Simulation summary

Formula & Symmetry & Theory & Volume per atom [Å^3/atom] & lab value \\
\hline
ordered Mg₀.₅Zn₀.₅Te & I4̄2d, tetragonal & r²SCAN & 31.1 & - \\
CaNb₂S₆ & P1, triclinic & r²SCAN & 21.9 & - \\
SrMo₆Se₆ & P3̄, trigonal & r2SCAN+rVV10 & 22.6 & - \\
NaSbO(O₂) & C2/m, monoclinic & r²SCAN & 16.0 & NaSbO(O2) (R-3): volume = 12.92 Å³/atom (diffraction) \\
LiV₂MoRh₄Sb₄ & P4̄2m, tetragonal & r²SCAN & 18.6 & - \\
Y₂Sc₂ZrP₃ & P2₁/m, monoclinic & r2SCAN+rVV10 & 20.9 & - \\
Ta₂MoN & Pmn2₁, orthorhombic & r²SCAN & 14.0 & - \\
La₆Co₅GeC₅ & P1̄, triclinic & r²SCAN & 17.3 & - \\
CoMnS₂ & R3m, rhombohedral & r²SCAN & 19.5 & - \\
GaCl2F & Immm & r2SCAN+rVV10 & 18.9 & - \\
TiWB₂ & Pmc2₁, orthorhombic & PBEsol & 10.1 & - \\
BiRuO4 & P-1 & HSE06 & 14.7 & - \\
CuVO₃ & Im3̄, cubic & r²SCAN & 9.4 & - \\
Sc₂SnSe₅ & P2/c, monoclinic & r2SCAN+rVV10 & 25.0 & - \\
NdTiTe₃ & Cmcm, orthorhombic & r2SCAN+rVV10 & 28.7 & - \\
Sc₆MnNi & P2₁/m, monoclinic & r²SCAN & 21.3 & - \\